| crystal | symmetry | system | theory | remark | result | expt. |
|---|---|---|---|---|---|---|
| Ti2SiGeO8 | I-4m2 | - | EV93 | - | mean electronic relative permittivity 5.780; long-wavelength refractive index (mean over directions) 2.404; birefringence (extraordinary less ordinary index) -0.020 | - |
| In8Ga2AsPSb8 | C222 | - | GAM | doubtful: it includes the strain energy of another functional's geometry | formation energy 0.0 eV/atom | - |
| PtSe$_2$ | R$\bar{3}$m, #166 | - | rev-vdW-DF2 | - | elastic constant C33 33.26 GPa; elastic constant C44 6.44 GPa; Poisson's ratio (Hill average) 0.296 | - |
| In$_2$Ru$_8$Sc$_5$Zr | P2/m, #10 | - | HSE06 hybrid DFT | - | theoretical band gap 0.0 eV | - |
| MnCo2Pd5 | Cmmm | - | WC | - | net magnetic moment 1.1 μB/atom | - |
| NbPt$_3$S$_8$ | P$\bar{3}$m1, #164 | (0001) plane strained biaxially by +3.6% | HSE06+D3(BJ) | - | theoretical band gap 0.0 eV | - |
| CrCuGa$_2$Ir$_2$Ti$_2$ | P$\bar{4}$m2, #115 | - | GGA-PBEsol | - | volume 14 Å³/atom | - |
| AuCuI$_6$Rb$_2$ | I4/mmm, #139 | - | GGA-PBEsol | doubtful | mean electronic relative permittivity 12.72; long-wavelength refractive index (mean over directions) 3.567 | - |
| Cl$_{10}$KLiSn$_4$ | I422, #97 | at 3 GPa | r2SCAN meta-GGA | - | lattice constant a 7.578 Å; lattice constant c 13.24 Å; density 3.823 g/cm³; mean distance to the nearest neighbour 2.709 Å; shortest distance from Cl to its first shell of neighbours 2.632 Å; longest distance from Cl to its first shell of neighbours 3.556 Å | - |
| brannerite-type O$_6$V$_2$Zn | - | uniaxial [001] strain of +2%, laterally clamped | GGA-PBEsol | - | theoretical smallest direct gap 2.268 eV | unstrained O6V2Zn (C2/m): smallest direct gap = 2.6 eV (powder, diffuse reflectance) |
| wurtzite AlSb | P63mc | - | r2SCAN meta-GGA | - | lattice constant a 4.359 Å; lattice constant c 7.184 Å; density 4.179 g/cm³; mean distance to the nearest neighbour 2.675 Å | AlSb (F-43m): density = 4.26 g/cm³ (300 K) |
| IrMo$_4$ | I4/m, #87 | - | RPA@r2SCAN | - | formation energy 0.1 eV/atom | - |
| OPbSe$_2$Si | P2$_1$2$_1$2$_1$, #19 | - | GGA-PBEsol | - | elastic Debye temperature 185.7 K | - |
| MnNi$_5$ | Cmmm, #65 | - | PBEsol+DMFT | - | largest lasting moment of a d shell in the paramagnet 3.368 μB; largest instantaneous moment of a d shell 3.566 μB | - |
| C24H20Si | P-421c | -0.5% biaxial strain in the (110) plane | r2SCAN50 | - | theoretical smallest direct gap 7.645 eV | - |
| O$_3$SnTi | R$\bar{3}$c, #167 | - | r2SCAN meta-GGA | doubtful | mean electron effective mass 0.76 m_e | - |
| Fe3Pt12Al | P4/mmm | +1.5% biaxial strain in the (001) plane | r2SCAN meta-GGA | - | theoretical band gap 0.0 eV | - |
| Al$_3$LaMg$_4$ | P4/mmm, #123 | - | r2SCAN meta-GGA | - | formation energy -0.1 eV/atom | - |
| C10H6N4O4 | Fmmm | at 0.5 GPa | r2SCAN+D3(BJ) | - | longest distance from N to its first shell of neighbours 1.053 Å; change in volume -2.466 % | - |
| Ga$_4$HgInSe$_8$ | P$\bar{4}$2m, #111 | (001) plane strained biaxially by -1% | r2SCAN meta-GGA | - | lattice constant a 5.571 Å; lattice constant c 12.13 Å; density 5.405 g/cm³; mean distance to the nearest neighbour 2.490 Å; shortest distance from Se to its first shell of neighbours 2.449 Å; longest distance from Se to its first shell of neighbours 2.744 Å | - |
| Fe$_6$IrV | P4/mmm, #123 | - | PBEsol+DMFT | - | largest lasting moment of a d shell in the paramagnet 1.979 μB; largest instantaneous moment of a d shell 2.458 μB | - |
| Cs2LiCrH6 | P-3m1 | - | MS2 | - | mean electron effective mass 1.20 m_e | - |
| InSbF6 | C2/m | +3% uniaxial strain along [100] | HSE06 hybrid DFT | - | theoretical band gap 4.1 eV | - |
| UH2O4 | Cmce | +1% biaxial strain in the (100) plane | GGA-PBEsol | doubtful | mean electron effective mass 3.85 m_e | - |
| Au$_3$BrSe$_3$Te | R3m, #160 | - | r2SCAN meta-GGA | - | formation energy 0.0 eV/atom | - |
| CrMo3 | Fm-3m | at 5 GPa | DFT-LDA | doubtful | mean Fermi velocity 3.668 10⁵ m/s | - |
| GaInLi$_2$Se$_2$Te$_2$ | C2, #5 | - | HSE06 hybrid DFT | - | lattice constant a 8.736 Å; lattice constant b 11.75 Å; lattice constant c 6.077 Å; density 4.535 g/cm³; mean distance to the nearest neighbour 2.542 Å | - |
| CSiSn$_3$ | Ima2, #46 | at 1 GPa | DFT-LDA | - | theoretical band gap 0.0 eV | - |
| N$_4$RuTi$_2$V | P$\bar{6}$m2, #187 | at the lattice parameters of Ti$_2$ZrRuN$_4$ | HSE03 | - | theoretical band gap 0.0 eV | - |
| FeMnNi$_3$ | Cmcm, #63 | at 10 GPa | r2SCAN meta-GGA | - | net magnetic moment 1.8 μB/atom | - |
| Cs$_2$F$_5$Mn | P4/mmm, #123 | - | GGA-PBEsol | not the ground state | lattice constant a 6.284 Å; lattice constant c 4.273 Å; density 4.092 g/cm³; mean distance to the nearest neighbour 2.206 Å; shortest distance from Mn to its first shell of neighbours 1.861 Å; longest distance from Mn to its first shell of neighbours 1.861 Å | a = 6.42, c = 4.229 Å (298 K, X-ray diffraction) |
| AuCl$_3$ | P2$_1$/c, #14 | (001) plane strained biaxially by +1.5% | revPBE0 | - | theoretical band gap 3.1 eV | - |